DFT results

Q: What does PBEsol0 give for In₂GaN₃ (space group P3̄m1)?
A: The computed smallest direct gap is 2.335 eV.

Q: What does DFT-PBEsol give for HgSe (space group P3221) (-0.75% uniaxial strain along [1-100])?
A: The lowest zone-centre optic mode frequency (negative when imaginary) is 26.57 1/cm.

Q: What does MACE-MPA-0 (machine-learned potential) give for A15 trimolybdenum silicide (space group Pm3̄n)?
A: The E_f is -0.32 eV per atom.
As measured, it has a formation enthalpy of -125.2 kJ/mol (298 K, combustion calorimetry).

Task: estimate the SevenNet-l3i5 (machine-learned potential) result for Cu3O (space group P-31m) (remark: doubtful: it relaxed to a cell whose proportions differ from the given one's by over 8%).
Answer: lowest zone-centre optic mode frequency (negative when imaginary) 99.75 1/cm